* Ta3Sb2 (R-3m, no. 166): r2SCAN+SOC theoretical band gap 0.00 eV
* NaCuHgSiS4 (I-4), on the lattice of CuAgHgSiS4: r2SCAN meta-GGA theoretical band gap 0.91 eV
* Pb4SSe2Te (F222, no. 22): r2SCAN meta-GGA theoretical band gap 0.44 eV
* Ba4Bi2Se (I4/mmm): DFT (PBEsol) theoretical band gap 0.25 eV
* Ba4Hf3O10 (I4/mmm, no. 139), -3% uniaxial deformation along [001], cell otherwise fixed: HSE06 hybrid DFT theoretical band gap 5.08 eV
* Au2GeSe3 (Cmc2_1, no. 36), +0.75% biaxial strain parallel to (100): HSE06+D3(BJ) theoretical band gap 1.55 eV
* chlorosilane (Cmc2_1, no. 36), under 1 GPa pressure: DD-RSH-CAM theoretical band gap 8.78 eV
* ordered InP0.25As0.75 (Amm2, no. 38): B3PW91 theoretical band gap 0.78 eV
* GaIn2AlN4 (P4/mmm): HSE06 hybrid DFT (remark: doubtful) theoretical band gap 0.26 eV
* mercuric cyanamide (P2_1/c, no. 14), -1% biaxial strain parallel to (001): HSE06 hybrid DFT theoretical band gap 3.06 eV
* C7H9NO2S (P1, no. 1), biaxially strained by +1.5% in the (100) plane, cell otherwise fixed: HSE06+D3(BJ) theoretical band gap 5.17 eV
* silicon dioxide (I4_1/amd, no. 141), under uniaxial strain of -0.5% in the [100] direction: HSE06 hybrid DFT theoretical band gap 7.44 eV; vs experiment: unstrained SiO2 (phase not stated): band gap 9.0 eV (300 K)
* 6H-Ba4Ta2O9 (P6_3/m, no. 176), under 4 GPa pressure: WC theoretical band gap 4.11 eV
* C3I3N3 (R-3c, no. 167), under 3 GPa pressure: HSE06+D3 theoretical band gap 3.30 eV
* CZGS (Ama2, no. 40), -0.75% biaxial strain parallel to (100): DFT (PBEsol) theoretical band gap 0.00 eV; vs experiment: unstrained Cu2ZnGeS4 (orthorhombic, Pmn21): band gap 2.04 eV
* ordered ZrSe1.2Te0.8 (P-3m1, no. 164), +0.5% biaxial strain parallel to (0001): HSE06 hybrid DFT theoretical band gap 0.00 eV
* InGa7Te2Se6 (P3m1, no. 156), biaxially strained by +2.4% in the (0001) plane, cell otherwise fixed: HSE06+D3 theoretical band gap 0.83 eV
* ethanedinitrile (Pbca, no. 61), -2% biaxial strain parallel to (001): HSE06+D3 theoretical band gap 6.32 eV
* BaFeN3 (Pmc2_1, no. 26): LAK theoretical band gap 0.00 eV
* CrVF6 (R-3, no. 148): B3PW91 theoretical band gap 3.61 eV
* K2TiN2 (P-3m1, no. 164): DFT (PBEsol) theoretical band gap 0.00 eV
* beta-SrGeP2O8, +1.2% biaxial strain parallel to (001): r2SCAN meta-GGA theoretical band gap 5.02 eV
* ordered GeSe0.75Te0.25 (Pm, no. 6): evGW@r2SCAN theoretical band gap 1.03 eV
* ZnCd5O6 (P31m, no. 157): HSE06 hybrid DFT theoretical band gap 1.23 eV; vs experiment: ZnCd5O6 (alloy, Fm-3m): optical gap 2.88 eV (film, optical absorption)
* Ti2NbGa2 (P4/mbm): r2SCAN meta-GGA theoretical band gap 0.00 eV
* ordered Sc2Se1.5Te1.5 (R-3m, no. 166), biaxially strained by +1.5% in the (0001) plane, cell otherwise fixed: HSE06+D3 theoretical band gap 1.28 eV
* LiSeAsS (Cm): HSE06 hybrid DFT theoretical band gap 0.90 eV
* MgSnSe2 (C2/m, no. 12): r2SCAN meta-GGA theoretical band gap 0.43 eV
* Pb2HgTe3 (Immm, no. 71): r2SCAN meta-GGA theoretical band gap 0.00 eV
* CsCuSe (P6_3/mmc, no. 194): r2SCAN meta-GGA theoretical band gap 0.67 eV
* CsUZrTe5 (Pmma, no. 51), under +1.5% shear between [001] and [010]: HSE06 hybrid DFT theoretical band gap 0.00 eV
* Ba4Sr3MgGe4 (Pm, no. 6), keeping the Ba4Sr3MgSi4 lattice: evGW0@r2SCAN theoretical band gap 0.22 eV